compound, space group, system, method, remark, static relative permittivity, experiment
CaSnN2, "I-42d, tetragonal", -, PBEsol, doubtful, 14.3, -
KNaS, P4/nmm, -, PBEsol, -, 6.6, -
KHCl2, "I4/mcm, tetragonal", -, r2SCAN+D4, -, 8.1, -
CaV2O6, "C2/m, monoclinic", under uniaxial strain of +1% in the [001] direction, PBEsol, -, 10.9, "unstrained CaV2O6 (monoclinic, C2/m): static permittivity = 10.2 (ceramic, microwave frequency, 95.5% dense)"
Li2MgBrCl3, "Amm2, orthorhombic", -, r2SCAN, -, 10.0, -
ZnSiPAs, Cc, -, PBEsol, doubtful, 13.4, -
rhombohedral LaGaO3, "R-3c, rhombohedral", under uniaxial strain of +2.4% in the [1-100] direction, PBEsol, -, 35.2, "unstrained LaGaO3 (orthorhombic, Pnma): static permittivity = 25 (at 1 MHz)"
LiCu3TiTe4, "P-43m, cubic", "(111) biaxial strain, ε = +1.5%", r2SCAN, -, 9.6, -
MgZn7O8, P3m1, -1.5% biaxial strain in the (0001) plane, r2SCAN, -, 8.2, -
ordered Ga0.2Al0.8Sb, "I-4m2, tetragonal", -, PBEsol, doubtful, 14.3, -
MgCdZnO3, "P-3m1, trigonal", under uniaxial strain of -3% in the [0001] direction, r2SCAN, -, 16.4, -
ordered Ga0.4Al0.6P, "Cm, monoclinic", -, PBEsol, -, 11.3, -
RbSr2O6At, "R-3, rhombohedral", -, PBEsol, -, 9.7, -
Cs2BaSn2Te4, "C2/m, monoclinic", -, PBEsol, doubtful, 15.3, -
Na2HgCl4, "Cmmm, orthorhombic", -, r2SCAN+D3(BJ), -, 6.3, -
Sn2OFBr, Cmme, +5.4% shear strain between [010] and [001], r2SCAN+D3(BJ)-ATM, -, 39.9, -
ordered CdGe0.5Si0.5As2, "I-4, tetragonal", -, r2SCAN, doubtful, 15.3, -
ordered RbLiTe0.25Se0.75, "I4mm, tetragonal", -, PBEsol, -, 8.8, -
alpha-Zn2V2O7, C2/c, -, PBEsol, -, 9.9, "static permittivity = 9.67 (polycrystal, microwave dielectric measurement)"
Sr4SbBiO, "I4mm, tetragonal", -, r2SCAN+D3(BJ)-ATM, -, 17.6, -
Al2SnSe, "I-42d, tetragonal", -, r2SCAN+D3(BJ), -, 13.8, -
Rb2MgCl4, I4/mmm, -, r2SCAN, -, 6.7, -
Zn2PBr, "I-42d, tetragonal", under uniaxial strain of -1% in the [001] direction, PBEsol, -, 12.7, -
AuS2Br, "C222_1, orthorhombic", -, r2SCAN+D4, doubtful, 9.7, -